With hybrid DFT (HSE06), we obtain for tetragonal BaMnGa2Ge (barium manganese gallium germanide) (P4/mmm) (+1.2% (100) biaxial strain) a lowest optical phonon frequency at Γ (imaginary shown as negative) of 104.8 cm⁻¹. Calculations on tetragonal BaSiN2 (I-42d) with MS0 yield a reciprocal of the direction-averaged inverse hole effective mass of 0.746 m_e. With DFT (r2SCAN), we obtain for orthorhombic CaCdCu4O6 (calcium cadmium copper oxide) (Pmm2) (-1.5% (100) biaxial strain) (remark: without LO-TO splitting) a highest-frequency Γ mode without LO–TO splitting of 618 cm⁻¹. With PET-OMAD-S (machine-learned potential), we obtain for rhombohedral MgCdO2 (magnesium cadmium oxide) (R-3m) a Voigt–Reuss–Hill shear modulus of 71.17 GPa, a modulus of elasticity (Hill average) of 183.3 GPa, a C11 of 248.2 GPa, a C12 of 87.16 GPa, a C13 of 89.30 GPa and a C33 of 271.2 GPa. Calculations on orthorhombic La3Bi2Te (lanthanum bismuth telluride) (Immm) with hybrid DFT (HSE06) yield a formation energy per atom of -1.51 eV atom⁻¹. Calculations on triclinic Ba3As3P3N8O6 (P1) with MGGAC yield a conduction-band effective mass of 0.58 m_e. With PET-MAD-S 1.6 (machine-learned potential), we obtain for monoclinic TiPbAg2S2Se2 (C2) a Voigt–Reuss–Hill shear modulus of 9.88 GPa, a modulus of elasticity (Hill average) of 26.88 GPa, a Hill-averaged Poisson ratio of 0.360, a longitudinal sound speed in the polycrystalline material of 2.781 km s⁻¹, a v_t (polycrystal) of 1.301 km s⁻¹ and a Debye temperature Θ_D from the average sound velocity of 149.9 K. Calculations on tetragonal CaSnS2 (calcium tin sulfide) (P4/mmm) with vdW-DF3-opt2 (remark: doubtful) yield a relative energy vs. the P21/m polymorph of -18.83 meV per atom. Calculations on tetragonal In2Zn2PtPdTi2 (P-4m2) with PBEsol+SOC yield a calculated band gap E_g of 0.00 eV. Calculations on rhombohedral Sn3SeS5 (R3) (-2.25% strain along the [11-20] axis, no transverse cell relaxation) with rVV10 yield a lowest optical phonon frequency at Γ (imaginary shown as negative) of 63.78 cm⁻¹. With hybrid DFT (HSE06), we obtain for RhPt5 (Cmmm) a Debye temperature Θ_D from the average sound velocity of 139.8 K. Calculations on full-Heusler SnCo2Sc with DFT (r2SCAN) yield a magnetic moment of 0.29 μB/atom. Measurements on SnCo2Sc (Fm-3m) find a saturation moment per atom of 0.255 μB (at 4.2 or 5 K). With GFN1-xTB (tight binding), we obtain for orthorhombic Pb3SeTe2 (Immm) (+1% (001) biaxial strain) an average volume per atom of 29.0 Å³/atom. With DFT (r2SCAN), we obtain for hexagonal Cu-Al compound CuAl (P6/mmm) an average volume per atom of 14.9 Å³/atom. In experiments on CuAl (C2/m), the volume is 14.03 Å³/atom (diffraction). With DFT (LDA), we obtain for tetragonal Al3P2Sb (I-4m2) an average volume per atom of 22.5 Å³/atom. Calculations on MgZn4S5 (R3m) with hybrid DFT (HSE06) yield a calculated band gap E_g of 3.38 eV.